DFT results

According to DFT (r2SCAN), N substituting for C (next to 1 Nb and 5 Ti) in Ti3Nb2C4 (C2/m) (1 in 12) has a unit-cell parameter a of 10.21 Å, a unit cell dimension b of 3.099 Å, a lattice parameter c of 7.545 Å, a ⟨d⟩ from the doped site to its 6 NNs of 2.160 Å and a change in cell volume per atom of -0.673 %.
According to DFT (r2SCAN), an Ag8 In2 Mg1(100) slab (C2/m) (7.2 Å thin film) has a mean nearest-neighbour distance of 2.868 Å, a slab thickness between the outermost nuclei of 6.439 Å and a minimum interatomic distance of 2.842 Å.
At the mBEEF level, a Ge1 Ir1 Ti1(001) slab (Pnma) (3.7 Å thin film) shows a WF of 3.80 eV.
According to rVV10, Hf2 S7 Se3 Zr3 (Cm) has a theoretical E_g of 0.66 eV.
At the PET-OMat-S (machine-learned potential) level, Ca1 Cl4 I2 Rb1 V1 (C2) shows a cell volume per atom of 35.8 Å³ per atom.
According to DFT-PBEsol, Pd8 Te1 (I4/mmm) has a cell volume per atom of 15.2 Å³ per atom.
At the BEEF-vdW level, Ni_Rh (site 2 of 5) in Fe1 Mo1 Rh14 (P4/mmm) (substituted fraction x = 1/28) shows a DOS within ~0.4 eV of E_F of 1.236 states/eV per atom, a spin polarization ratio near the Fermi energy of 0.54 %, a net spin magnetization integrated over the cell of 7.512 μ_B and a largest local magnetic moment (spin contribution) of 2.981 μ_B.
According to r²SCAN+D3(BJ), a two-dimensional (2D) nanosheet of Hf1 O8 W2 (P-3m1) (2 monolayers) has an electron affinity χ of 5.07 eV.
At the r²SCAN+SOC level, V substituting for Hf (site 2 of 2) in Hf5NbN6 (R32) (1 in 20) (remark: doubtful: it includes the strain energy of another functional's geometry) shows a substitutional energy of 2.06 eV.
At the TM level, MnFeCo6Ga4 (I4/mmm) shows a DOS within ~0.4 eV of E_F of 0.445 states/eV per atom, a spin polarization ratio near the Fermi energy of 27.17 % and a largest local magnetic moment (spin contribution) of 2.984 μ_B.
According to PET-OMAD-S+D3(BJ) (machine-learned potential), Br2 S2 Zr1 (P-1) has a B_0 of 28 GPa.
According to PBEsol+DMFT, Sc substituting for Ca in Ca2MnNi3As4 (C222) (1 in 6) has a largest long-lived d-shell local moment in the paramagnetic state of 3.414 μ_B and a largest instantaneous d-shell moment m_inst of 3.580 μ_B.
According to DFT-PBEsol, Ba1 Ge1 Mg1 (P4/nmm) has a B_0 of 36 GPa.
According to SG4, a neutral Ba vacancy in BaMg4Pd (Pmma) (24-atom cell) has a DOS within ~0.4 eV of E_F of 0.588 states/eV per atom.
According to optPBE-vdW, Cd_La (6-fold site) in La4 O12 Ti3 (R-3) (substituted fraction x = 1/8) has a theoretical maximum bandgap in the neighbourhood of the Fermi energy of 3.070 eV and a theoretical occupied-unoccupied gap of 0.000 eV. Measurements on undoped La4 O12 Ti3 (R-3) find a band gap of 3.95 eV (powder, diffuse reflectance onset).
According to hybrid DFT (HSE06), O7 Sn2 Sr3 (Cmcm) has a theoretical maximum bandgap in the neighbourhood of the Fermi energy of 4.103 eV and a theoretical occupied-unoccupied gap of 4.103 eV.
According to hybrid DFT (HSE06), a (001) thin film of Pd1 Rh4 (approx. thickness: 14 Å, orientation: {110} (parent cubic basis), substitution: Ir for outermost Rh) has a theoretical E_g of 0.00 eV.
According to DFT (LDA), neutral Hᵢ in Ga2 La5 Sn1 (I4/mcm) (32 atoms/cell) has a DOS within ~0.4 eV of E_F of 1.124 states/eV per atom.
At the DFT (r2SCAN) level, Se_N in Ag1 C1 N1 S1 (Pnnm) (12.5% Se doping) shows a theoretical maximum bandgap in the neighbourhood of the Fermi energy of 1.145 eV and a theoretical occupied-unoccupied gap of 1.145 eV. In the lab, Ag1 C1 N1 S1 (C2/c) shows a band gap of 3.4 eV (powder, nanostructure, diffuse reflectance).
According to PET-OMat-S (machine-learned potential), neutral As_In in As4 Ga3 In1 (Pmm2) (32-atom host supercell, chemical potentials taken from the elemental phases) has a defect formation energy of 1.48 eV.
At the optB88-vdW level, the (100) surface of LiInS2 (Pna21) (10.3 Å film) shows an ionization energy of 6.13 eV.
According to r²SCAN+rVV10, Nb5Cr (Cmmm) has a DOS within ~0.2 eV of E_F of 1.220 states/eV per atom.
According to TM, Pt_Rh in Au1 Ba6 Pd2 Rh1 (R3) (substituted fraction x = 1/4) has a DOS within ~0.4 eV of E_F of 0.640 states/eV per atom.
According to hybrid DFT (HSE06), Bi1 K1 S1 Te1 (R3m) has a theoretical maximum bandgap in the neighbourhood of the Fermi energy of 2.009 eV and a theoretical occupied-unoccupied gap of 2.009 eV.